DFT results

r²SCAN predicts that AgBe4SbO7 (P63mc) has a bulk modulus of 206 GPa.
r²SCAN gives Ti4PdZnGa10 (P4/mmm, no. 123) a bulk modulus of 120 GPa.
r²SCAN gives MnNi3Al4 (R-3m, no. 166) a bulk modulus of 146 GPa.
r²SCAN gives W2SeS3 (Pnma) a bulk modulus of 41 GPa.
r2SCAN+D4 predicts that TiAsTe4 (Cm, no. 8) has a bulk modulus of 32 GPa.
r²SCAN gives Rh3In3Sn (P2_1/m, no. 11) a bulk modulus of 140 GPa.
r2SCAN+rVV10 gives Na2Ir(OH)6 (P-1) a bulk modulus of 39 GPa.
r²SCAN predicts that Hf2Ni3Pd3 (P6_3/mmc, no. 194) has a bulk modulus of 196 GPa.
r²SCAN predicts that Nb2N3 (P4_2/nmc, no. 137) has a bulk modulus of 330 GPa. As measured, Nb2N3 (Pnma) has a bulk modulus of 300 GPa (compression in a diamond anvil cell).
r2SCAN+U gives Mg12TiV5O18 (C2/m, no. 12) a bulk modulus of 171 GPa.
r²SCAN gives Zn4P6N12S (I-43m, no. 217) a bulk modulus of 165 GPa.
r²SCAN predicts that YSiTe3 (P-1, no. 2) has a bulk modulus of 14 GPa.
r2SCAN+D4 predicts that SiTeSe (P2_1/c, no. 14) has a bulk modulus of 13 GPa.
r²SCAN predicts that Ca8In2O11 (C2/m, no. 12) has a bulk modulus of 124 GPa.
r2SCAN+rVV10 predicts that Tl2BaSiS4 (P2_1/c, no. 14) has a bulk modulus of 27 GPa.
r²SCAN predicts that Y2(AsO4)(PO4) (I-4m2, no. 119) has a bulk modulus of 143 GPa.
r²SCAN gives calcium magnesium nitride (P-3m1, no. 164) a bulk modulus of 111 GPa.
r²SCAN gives Al2TiV3O8 (R-3m) a bulk modulus of 213 GPa.
r2SCAN+rVV10 predicts that magnesium carbodiimide (R-3m, no. 166) has a bulk modulus of 109 GPa.
r²SCAN predicts that CsNa3Li12Ge4O16 (I4/m, no. 87) has a bulk modulus of 72 GPa.
r²SCAN gives Ag3Zn8AuSc4O16 (P-3m1) a bulk modulus of 145 GPa.
r²SCAN gives Gd10Lu3Sc3O24 (R-3, no. 148) a bulk modulus of 152 GPa.
r2SCAN+rVV10 gives Ca5Te3 (I4/mmm) a bulk modulus of 31 GPa.
r²SCAN gives melilite-type Ca2ZnGe2O7 a bulk modulus of 88 GPa.
r²SCAN gives Ni12ZnSb3 (P4/mmm, no. 123) a bulk modulus of 188 GPa.
r2SCAN+rVV10 gives Mg3N6Te2 (C2/m) a bulk modulus of 139 GPa.
r²SCAN gives TiHg (P4/nmm, no. 129) a bulk modulus of 94 GPa.
r2SCAN+rVV10 predicts that Sr6Zn3In2Sn2Se16 (I2_13, no. 199) has a bulk modulus of 42 GPa.
r2SCAN+U predicts that TiV2MoO10 (P4) has a bulk modulus of 37 GPa.
r²SCAN gives TaW8 (I4/mmm, no. 139) a bulk modulus of 306 GPa.
r²SCAN gives KPt2Sn (Pmmn, no. 59) a bulk modulus of 35 GPa.
r2SCAN+rVV10 predicts that RbTaV2O8 (P2/c, no. 13) has a bulk modulus of 86 GPa.